Computed values

CuCdScS3 (Cm) / SevenNet-l3i5 (machine-learned potential) / mean atomic volume 23.0 A^3/atom
WC-type NNb (P-6m2, no. 187), -3% biaxial strain in the (10-10) plane / mBEEF / mean atomic volume 10.2 A^3/atom [expt.: unstrained NNb (P-6m2): volume = 10.44 Å³/atom (diffraction)]
tetragonal Ga6MgTi (P4/mmm, no. 123) / MACE-MPA-0 (machine-learned potential) / mean atomic volume 17.0 A^3/atom
In2Ga3AlP6 (Pmm2) / r²SCAN / mean atomic volume 22.0 A^3/atom
trigonal AuCoIn3 (P3m1, no. 156), at 9 GPa / r²SCAN / mean atomic volume 18.2 A^3/atom
PbTa2O6 (P4/mmm), +1.5% uniaxial strain along [001] / PBEsol / mean atomic volume 13.9 A^3/atom
cubic TaV4W (F-43m, no. 216) / TM / mean atomic volume 14.5 A^3/atom
TlNbO3 (R3m) / r2SCAN+D3(BJ) / mean atomic volume 13.7 A^3/atom
tetragonal CdKNaTe2 (I-4m2, no. 119) / PET-OMat-S (machine-learned potential) / mean atomic volume 35.0 A^3/atom
orthorhombic ClI2Li3 (Imm2, no. 44), +0.75% biaxial strain in the (001) plane / WC / mean atomic volume 27.9 A^3/atom
RbKPtC2 (P3m1) / HSE06 / mean atomic volume 25.5 A^3/atom
CuNb5 (Cmmm) / HSE06 / mean atomic volume 17.1 A^3/atom
cubic B3InN4 (P-43m, no. 215), +2% biaxial strain in the (111) plane / GFN1-xTB (tight binding) / mean atomic volume 8.4 A^3/atom
rhombohedral F6SnZn (R-3, no. 148) / LDA / mean atomic volume 12.1 A^3/atom [expt.: volume = 13.55 Å³/atom (diffraction)]
tetragonal InPt2SiSr2 (P4mm, no. 99) / HSE06 / mean atomic volume 25.5 A^3/atom
tetragonal CuRuSi2Sr2 (P-4m2, no. 115) / PBEsol / mean atomic volume 23.0 A^3/atom